{"formula": "α-AgGaO₂", "experiment": "AgGaO2 (Pna21): volume = 13.59 Å³/atom (293 K, diffraction)", "xc": "first-order quasi-harmonic phonons in HSE06 (with r²SCAN's k-mesh correction)", "vibrationally corrected HSE06 volume V at T = 300 K [Å³ per atom]": 12.17, "coefficient of thermal expansion αa at 300 K calculated with the HSE06 hybrid functional [10⁻⁶/K]": 10.2, "HSE06 linear thermal expansivity parallel to b at T = 300 K [10⁻⁶/K]": 10.2, "coefficient of linear thermal expansion αc along c at 300 K calculated with the HSE06 hybrid functional [10⁻⁶/K]": 4.4, "absolute ratio of negative- to positive-Grüneisen mode contributions to thermal expansion at 300 K (HSE06) [%]": 5, "highest linear CTE in any direction at 300 K from HSE06 [10⁻⁶/K]": 10.2}
{"formula": "tetragonal PON", "sg": "I4₁/a", "xc": "first-order quasi-harmonic phonons in HSE06 (with r²SCAN's k-mesh correction)", "vibrationally corrected HSE06 volume V at T = 300 K [Å³ per atom]": 16.54, "absolute ratio of negative- to positive-Grüneisen mode contributions to thermal expansion at 300 K (HSE06) [%]": 24}
{"formula": "delafossite CuAlO2", "sg": "R-3m", "experiment": "volume = 10.04 Å³/atom (diffraction), linear thermal expansion coefficient = 11 10⁻⁶/K (delafossite, along a), linear thermal expansion coefficient = 4.1 10⁻⁶/K (delafossite, along c)", "xc": "first-order quasi-harmonic phonons in HSE06 (with r²SCAN's k-mesh correction)", "vibrationally corrected HSE06 volume V at T = 300 K [Å³ per atom]": 10.07, "absolute ratio of negative- to positive-Grüneisen mode contributions to thermal expansion at 300 K (HSE06) [%]": 3, "coefficient of thermal expansion αa at 300 K calculated with the HSE06 hybrid functional [10⁻⁶/K]": 8.1, "HSE06 linear thermal expansivity parallel to b at T = 300 K [10⁻⁶/K]": 8.1, "coefficient of linear thermal expansion αc along c at 300 K calculated with the HSE06 hybrid functional [10⁻⁶/K]": 2.5, "minimum linear thermal expansion coefficient over all directions at 300 K (HSE06) [10⁻⁶/K]": 2.5}
{"formula": "tetragonal HfGeO₄", "sg": "I4₁/amd", "experiment": "HfGeO4 (I41/a): volume = 10.34 Å³/atom (diffraction)", "xc": "first-order quasi-harmonic phonons in HSE06 (with r²SCAN's k-mesh correction)", "vibrationally corrected HSE06 volume V at T = 300 K [Å³ per atom]": 11.68, "absolute ratio of negative- to positive-Grüneisen mode contributions to thermal expansion at 300 K (HSE06) [%]": 19}
{"formula": "tetragonal ZrSiO₄", "sg": "I4₁/amd", "experiment": "volume = 10.95 Å³/atom (diffraction)", "xc": "first-order quasi-harmonic phonons in HSE06 (with r²SCAN's k-mesh correction)", "vibrationally corrected HSE06 volume V at T = 300 K [Å³ per atom]": 10.97, "absolute ratio of negative- to positive-Grüneisen mode contributions to thermal expansion at 300 K (HSE06) [%]": 14}